First-principles data

formula & symmetry & case & functional & remark & result & expt. \\
\hline
Cu-Pt compound CuPt & P$\bar{6}$m2, no. 187 & - & PBEsol & - & electron-phonon resistivity at 300 K 4.2 μΩ-cm & - \\
α-NaCoO$_2$ & - & biaxial ε$_∥$ = +0.5%, (0001) plane & LDA & - & m$_e$* 1.05 m_0 & - \\
CaGaGeH & P3m1, no. 156 & - & PBEsol & - & C$_{44}$ 39.42 GPa; polycrystalline Poisson's ratio ν (Hill average) 0.194; polycrystalline longitudinal sound velocity 5.025 km s⁻¹; transverse wave speed c$_T$ in a polycrystalline solid 3.096 km s⁻¹; θ$_D$ from elastic constants 395.7 K & - \\
Hf2CN & P-3m1 & - & r2SCAN & - & ρλ figure of merit for basal-plane transport 22.29 10⁻¹⁶ Ω m²; ρλ along the c-axis 8.311 10⁻¹⁶ Ω m² & - \\
tantalum titanium carbide (TaTiC$_2$) & R$\bar{3}$m, no. 166 & - & PBEsol & - & C$_{13}$ 171.4 GPa; C$_{33}$ 549.7 GPa; C$_{44}$ 238.1 GPa; polycrystalline Poisson's ratio ν (Hill average) 0.207; polycrystalline longitudinal sound velocity 7.699 km s⁻¹; transverse wave speed c$_T$ in a polycrystalline solid 4.679 km s⁻¹ & - \\
wurtzite CdS & P63mc & at 6 GPa & LDA & - & m$_e$* 0.12 m_0 & CdS (P63mc) at ambient pressure: electron mass = 0.2 m_e (300 K) \\
body-centered cubic Nb & - & - & LDA & - & atomic volume 17.1 Å³/atom & volume = 17.98 Å³/atom (diffraction) \\
ordered Nb$_{0.5}$Ta$_{0.5}$Mo & Cmmm, no. 65 & - & PET-OMAD-S (machine-learned potential) & - & atomic volume 16.3 Å³/atom & - \\
Ta-Co compound TaCo$_3$ & Pm$\bar{3}$m, no. 221 & fixed TaIr$_3$ cell & LDA & - & electronic density of states near the Fermi level (within about 0.2 eV) 1.166 states/eV per atom; mean Fermi speed 1.937 10⁵ m/s; spin polarization around the Fermi energy -73.14 %; largest single-site spin moment (m$_{max}$) 0.756 μ_B & - \\
LaSF & P4/nmm, no. 129 & - & PET-OMat-S+D3(BJ) (machine-learned potential) & - & direction-averaged lattice contribution to the thermal conductivity at 300 K 5.038 W m⁻¹ K⁻¹; lattice thermal conductivity κ$_⊥$ (normal to c) at 300 K 5.211 W m⁻¹ K⁻¹; lattice thermal conductivity parallel to c (300 K) 4.692 W m⁻¹ K⁻¹; κ$_l$,avg (300 K, no isotope scattering) 5.045 W m⁻¹ K⁻¹ & - \\
perovskite KMgF3 & Pm-3m & - & r2SCAN & - & computed E$_{gap}$ 8.34 eV & - \\
RuAgCu2 & P3m1 & - & r2SCAN & - & E$_{form}$ 0.30 eV/atom & - \\
zirconium titanium niobium nitride (ZrTiNb$_2$N$_4$) & I$\bar{4}$m2, no. 119 & - & SCAN & - & electronic density of states near the Fermi level (within about 0.2 eV) 0.453 states/eV per atom & - \\
B$_3$N$_2$As & I$\bar{4}$m2, no. 119 & biaxial ε$_∥$ = +1.6%, (001) plane & PBEsol & - & lattice constant a 2.876 angstrom; lattice constant c 12.03 angstrom; density 4.519 g cm⁻³; mean distance to the closest neighbouring atom 1.714 angstrom; min. As–1NN distance 1.958 angstrom; maximum distance from As to its first-shell neighbors 1.958 angstrom & - \\
gamma-CuBr & - & at 2 GPa & r2SCAN & - & computed E$_{gap}$ 0.92 eV & CuBr (F-43m) at ambient pressure: band gap = 3.0 eV \\
TiVCN & P3m1, no. 156 & - & PBEsol & - & atomic volume 9.3 Å³/atom & - \\
ceria (CeO$_2$) & Fm$\bar{3}$m, no. 225 & biaxial ε$_∥$ = -0.75%, (001) plane & r2SCAN & doubtful & m$_h$* (harmonic average over directions) 1.387 m_0 & - \\
Ca$_6$AsP$_2$I$_3$ & C2/m, no. 12 & - & LDA & - & atomic volume 28.1 Å³/atom & - \\
fluorite-type CoSi2 & Fm-3m & at 20 GPa & PBE & - & atomic volume 11.7 Å³/atom & CoSi2 (Fm-3m) at ambient pressure: volume = 12.87 Å³/atom (diffraction) \\
Rb$_2$SiF$_6$ & Fm$\bar{3}$m, no. 225 & - & PET-MAD-S 1.6 (machine-learned potential) & - & atomic volume 16.5 Å³/atom & - \\
RuIr & P-6m2 & - & SCAN & - & computed E$_{gap}$ 0.00 eV & - \\
LaSn2Pb & P4/mmm & - & PET-OMAD-S (machine-learned potential) & - & atomic volume 27.6 Å³/atom & - \\
ordered Sc$_{0.5}$In$_{0.5}$N & P4/mmm, no. 123 & superlattice period 1 + 1 & LDA & doubtful & m$_e$* 0.31 m_0 & - \\
Rh2CuAl & Pmm2 & - & MACE-MPA-0 (machine-learned potential) & - & frequency of the lowest Γ-point optical mode (negative values denote imaginary frequencies) 91.78 cm^-1 & - \\
CaZn2P2 & P-3m1 & - & PBEsol & - & C$_{33}$ 128.1 GPa; C$_{44}$ 38.87 GPa; polycrystalline Poisson's ratio ν (Hill average) 0.233; polycrystalline longitudinal sound velocity 5.788 km s⁻¹; transverse wave speed c$_T$ in a polycrystalline solid 3.413 km s⁻¹; θ$_D$ from elastic constants 425.4 K & - \\
Hf-Ti-Ni-Sn compound HfTi$_3$Ni$_4$Sn$_4$ & P$\bar{4}$3m, no. 215 & - & PBEsol & - & E$_{form}$ -0.61 eV/atom & - \\
ordered AlP$_{0.75}$As$_{0.25}$ & P$\bar{4}$m2, no. 115 & - & PET-OMAD-S (machine-learned potential) & - & K$_0$ 79 GPa & - \\
hcp Zn & P6$_3$/mmc, no. 194 & +1.2% [11$\bar{2}$0] uniaxial strain & PBEsol & doubtful: the k-mesh, or the interpolation on it, may be too coarse & atomic volume 14.1 Å³/atom & unstrained Zn (P63/mmc): volume = 15.21 Å³/atom (diffraction) \\
scandium rhodium boride (ScRh$_3$B) & Pm$\bar{3}$m, no. 221 & - & LDA & - & atomic volume 13.2 Å³/atom & volume = 13.56 Å³/atom (diffraction) \\
Ru-Pt compound Ru$_2$Pt & P$\bar{3}$m1, no. 164 & - & PBEsol & - & ρ$_{ph}$(300 K) in the ab plane 7.931 μΩ-cm; phonon-limited electrical resistivity ρ$_c$ at 300 K 15.48 μΩ-cm; dimensionless electron–phonon coupling λ$_{el}$-ph 0.513; electron mean free path λ (300 K) 5.773 nm & - \\
Hf$_2$NbCN$_2$ & P$\bar{3}$m1, no. 164 & - & PW91 & - & electronic density of states near the Fermi level (within about 0.2 eV) 0.313 states/eV per atom & - \\
half-Heusler MgCuSn & - & - & PET-OMAD-S (machine-learned potential) & - & atomic volume 19.4 Å³/atom & volume = 20.09 Å³/atom (diffraction) \\